With r2SCAN+D3(BJ), we obtain for Hf2TiSe6 (C2/m) an E_form of -1.45 eV per atom.
Calculations on hexagonal cadmium selenide with MACE-MPA-0 (machine-learned potential) yield a mean atomic volume of 30.3 Å3/atom. As measured, it has a volume of 28.05 Å³/atom (diffraction).
Calculations on rock-salt HfC (Fm-3m) with RPA@r2SCAN yield an E_form of -1.04 eV per atom. Experimentally, it has a formation enthalpy of -1.078 eV/atom (298 K).
Calculations on Sr2Se3 (I41md) with PET-OMat-S (machine-learned potential) yield an elastic constant C44 of 10.04 GPa, a Poisson's ratio (Voigt–Reuss–Hill average) of 0.317, an isotropic aggregate VP of 3.367 km/s, a transverse sound velocity vt of the polycrystalline aggregate of 1.744 km/s and an elastic-constant Debye temperature TD of 189.4 K.
With GGA-PBEsol, we obtain for LiCu6In (P-6m2) a B0 of 118 GPa.
With r2SCAN+D3(BJ)-ATM, we obtain for ZrTiBr8 (P2) a mean atomic volume of 31.5 Å3/atom.
With r²SCAN, we obtain for LiZrBi (P4/nmm) (on the lattice of ScZrBi) (remark: without LO-TO splitting) a top zone-centre optical mode of 239 cm^-1.
With HSE06, we obtain for Y10BC (C2/m) (remark: doubtful: the cell and its end members may not have kept one structure) a mixing enthalpy with respect to R-3m Y5C and R-3m Y5B of -0.144 meV per atom.
Calculations on L12 MnPt3 (ε_biax = -1.6% in the (110) plane) with PET-OMat-S (machine-learned potential) yield a min. optical phonon freq. at Γ (imag. as negative) of 110.6 cm^-1.
With mBJ, we obtain for ZnCN2 (zinc cyanamide) (R-3m) (remark: doubtful) a hole effective mass mh* harmonically averaged over directions of 0.987 m₀.
With HSE06, we obtain for La3YTe4F4 (P2/m) a mean atomic volume of 27.5 Å3/atom.
With PET-OMat-S (machine-learned potential), we obtain for Cs4TlI5 (I4) a B0 of 8 GPa.
Calculations on YTiGe (P4/nmm) with HSE06 yield a computed VBM–CBM gap of 0.00 eV.
With HSE06+D3(BJ), we obtain for ZrSnPt3Se10 (P3m1) (external pressure of 3 GPa) an electronic density of states near the Fermi level (within about 0.4 eV) of 0.088 states/eV per atom.
With MACE-MPA-0 (machine-learned potential), we obtain for Sc2BiSbO8 (Immm) a min. optical phonon freq. at Γ (imag. as negative) of 76.06 cm^-1.
Calculations on Sr2MgMoO6 (Fm-3m) with r2SCAN+D3(BJ) yield an E_form of -2.95 eV per atom.